{"compound": "half-Heusler LuPtBi", "space_group": "F-43m", "method": "r2SCAN", "longitudinal velocity of sound [km s⁻¹]": 3.54, "transverse sound velocity [km s⁻¹]": 1.88, "Debye temperature [K]": 216, "experiment": "Debye temperature 190 K (cubic half-Heusler, calorimetric, specific heat)"}
{"compound": "monoclinic TlGaSe2", "method": "OFR2", "calculated energy gap [eV]": 1.39, "experiment": "band gap 1.93 eV"}
{"compound": "alpha-MnMoO4", "space_group": "#12", "method": "r²SCANh", "remark": "in its own antiferromagnetic order", "magnetization M [Bohr magnetons per atom]": 0.00}
{"compound": "rock-salt CaSe", "space_group": "Fm-3m", "method": "MS2", "lattice parameter a [Å]": 5.928, "experiment": "a = 5.92 Å (cF8)"}
{"compound": "Ba2 Gd1 In1 Se5", "space_group": "#36", "method": "HSE06", "spin contribution to the Gd magnetic moment [μB]": 7.00}
{"compound": "Ba2ZnWO6", "space_group": "Fm-3m", "method": "HSEsol", "mean atomic volume [A^3/atom]": 13.0, "experiment": "volume 13.37 Å³/atom (diffraction)"}
{"compound": "CoFe2O4", "space_group": "Imma", "method": "RPBE", "magnetization M [Bohr magnetons per atom]": 0.43, "experiment": "CoFe2O4 (spinel, Fd-3m): saturation moment per atom 0.529 μB (0 K)"}
{"compound": "B1 Bi3 O9 Te1", "space_group": "#173", "method": "r²SCANh", "calculated smallest direct gap [eV]": 4.14}
{"compound": "Bi1 Mn2 O5", "space_group": "#55", "method": "B3LYP", "calculated smallest direct gap [eV]": 3.27, "experiment": "band gap 1.2 eV (approximate value)"}
{"compound": "spinel CdIn2O4", "space_group": "Fd-3m", "method": "r2SCAN", "mean atomic volume [A^3/atom]": 13.9, "experiment": "volume 13.75 Å³/atom (diffraction)"}
{"compound": "NbMn2", "space_group": "P63/mmc", "method": "r2SCAN", "spin contribution to the Nb magnetic moment [μB]": 0.01, "spin contribution to the Mn magnetic moment [μB]": 2.98}
{"compound": "rock-salt RbH", "space_group": "Fm-3m", "method": "HSE06", "lattice parameter a [Å]": 6.009, "experiment": "a = 6.052 Å (rock-salt)"}
{"compound": "tetragonal Na3SbS4", "space_group": "#114", "method": "B3LYP", "remark": "without LO-TO splitting", "highest Γ-point phonon frequency [1/cm]": 382}
{"compound": "spinel ZnGa2O4", "space_group": "Fd-3m", "method": "rVV10", "heat of formation [eV per atom]": -1.89}
{"compound": "Mn5Si3O12", "space_group": "Ia-3d", "method": "r²SCAN+rVV10", "crystal cohesive energy [eV per atom]": 5.78}
{"compound": "O4 Os1", "space_group": "#15", "method": "vdW-DF3-opt2", "lattice parameter a [Å]": 9.307, "length of lattice vector b [Å]": 4.427, "c [Å]": 8.477, "interaxial angle β [degrees]": 116.55}